Calculated properties

r²SCAN gives Mo2NbS8Ta (space group #6) (1 + 1 superlattice) an electronic density of states near the Fermi level (within about 0.4 eV) of 0.462 states/eV per atom.
LDA predicts that a free-standing 2D crystal of S2Ta (two layers, turned 180°, S over S) has an electronic density of states near the Fermi level (within about 0.2 eV) of 0.490 states/eV per atom.
r2SCAN+D4 gives a free-standing 2D crystal of Bi2S3 an electron affinity χ of 5.22 eV.
r²SCAN gives GeSiW (space group #123) (1 + 1 superlattice) (remark: doubtful: it includes the strain energy of another functional's geometry) a ΔEf of -0.06 eV/atom.
PBE predicts that a free-standing 2D crystal of Sb2SnTe4 (two layers, turned 180°, Te over Sb) has a calculated lowest direct band-gap energy E_dir of 0.394 eV.
PBEsol gives TaW2 (space group Fmmm) an a-axis lattice constant of 3.181 Å, a length of lattice vector b of 4.540 Å, a c-axis lattice parameter of 13.50 Å, a D_calc of 18.70 g/cm³, an average nearest-neighbor distance of 2.727 Å and an average distance between Ta and its 8 nearest neighbours of 2.776 Å.
PBE+D3(BJ) gives a sheet of PtSSe (two layers, parallel, Se over Se) (remark: doubtful) an electron affinity χ of 5.32 eV.
PET-OMAD-S (machine-learned potential) gives CHf2N3Zr2 (space group #12) (2 + 2 superlattice) a modulus of rigidity (Hill average) of 149.9 GPa, a polycrystalline Young's modulus (Hill) of 372.6 GPa, an ω_max(Γ) of the simulation cell of 620.6 cm-1, a Poisson's ratio νH in the Hill approximation of 0.243, a longitudinal sound velocity vl (polycrystalline) of 6.503 km/s and a shear sound speed (polycrystalline) of 3.788 km/s.
PBEsol gives B2FeNi (space group #26) (1 + 1 superlattice) (remark: doubtful: the average over energy may be far from the value at the Fermi level itself, and can even change the other way) an electronic density of states near the Fermi level (within about 0.4 eV) of 0.404 states/eV per atom.
PBE gives MnCoCuAl (space group P4mm) (remark: not the ground state) an a-axis lattice constant of 2.956 Å, a c-axis lattice parameter of 5.773 Å, a D_calc of 6.727 g/cm³, an average nearest-neighbor distance of 2.519 Å and an average distance between Mn and its 14 nearest neighbours of 2.708 Å.
PET-OMat-S (machine-learned potential) predicts that In2BiSbS4 (space group C2/m) has an average volume per atom of 26.2 A^3/atom.
PBE+D3(BJ) predicts that a free-standing 2D crystal of HfSSe (two layers, parallel, S over Hf) has an a-axis lattice constant of 3.666 Å, an average nearest-neighbor distance of 2.582 Å, a distance between the outermost atomic planes of 9.130 Å and a center-to-center interlayer distance of 6.098 Å.
r²SCAN gives a free-standing 2D crystal of GaSe (two layers, parallel, Se over Ga) an electron affinity χ of 3.75 eV.
rSCAN predicts that BiTeF (space group P63mc) has an average volume per atom of 27.8 A^3/atom.
revPBE predicts that HfN4W2Zr (space group #187) (1 + 1 superlattice) (remark: doubtful: it includes the strain energy of another functional's geometry) has a ΔEf of -0.71 eV/atom.
PBE+D3 gives a free-standing 2D crystal of InTe (two layers, turned 180°, Te over a hollow) an electron affinity χ of 4.06 eV.
r2SCAN+rVV10 predicts that a free-standing 2D crystal of SSeW (two layers, turned 180°, S over a hollow) (remark: doubtful) has an electron affinity χ of 3.35 eV.
HSE06 gives a sheet of ZnAl2S4 a calculated electronic band gap of 0.00 eV.
r²SCAN predicts that AuCu3-type Sn3Th has a ΔEf of -0.42 eV/atom.
GW (G₀W₀@PBE) gives HfO2 (space group Pca21) a calculated electronic band gap of 6.02 eV. Experiment gives HfO2 (phase not stated) a band gap of 5.9 eV.
PBEsol predicts that Li2CuAgF4 (space group P-3m1) (2 + 2 superlattice) has an average volume per atom of 10.0 A^3/atom.
AM05 predicts that Al2AsGa2P3 (space group #38) (1 + 1 superlattice) has a direction-averaged hole mass mh (harmonic mean) of 0.238 m_e.
MACE-MPA-0 (machine-learned potential) predicts that AgCu2In (space group #123) has an average volume per atom of 15.9 A^3/atom.
MACE-MPA-0 (machine-learned potential) gives Al2B2N2AsP (space group P3m1) (2 + 2 superlattice) an average volume per atom of 12.2 A^3/atom.
HSE03 predicts that a free-standing 2D crystal of CSSiSn (two layers, turned 180°, Sn over S) (remark: doubtful: the run may have ended in a false, metastable or unconverged electronic or spin state) has a workfunction of 3.27 eV.
PBEsol predicts that SeTeZn2 (space group #115) has an average volume per atom of 25.0 A^3/atom.
PBE gives hexagonal GaInO3 (space group #194) an average volume per atom of 12.2 A^3/atom. In experiments on it, the volume is 11.42 Å³/atom (diffraction).
HSE06@PBE gives SSeSr2 (space group #129) (2 + 2 superlattice) a calculated electronic band gap of 3.26 eV.
PBE+D3(BJ) predicts that a free-standing 2D crystal of Bi2Te3 has an electron affinity χ of 4.29 eV.
LDA predicts that a free-standing 2D crystal of Ge2S5SbSc (remark: doubtful) has an electron affinity χ of 5.61 eV.
PBE+D3(BJ) gives MoS2Se2W (space group #187) (4 + 4 superlattice) a direction-averaged hole mass mh (harmonic mean) of 0.827 m_e, a modulus of rigidity (Hill average) of 45.45 GPa, a polycrystalline Young's modulus (Hill) of 109.4 GPa, a C11 of 218.2 GPa, a C12 of 46.06 GPa and a C13 of 12.78 GPa.
SevenNet-0 (machine-learned potential) predicts that Ag2CoCu4Ni (space group #123) (1 + 1 superlattice) (remark: not the ground state) has a ΔEf of 0.21 eV/atom.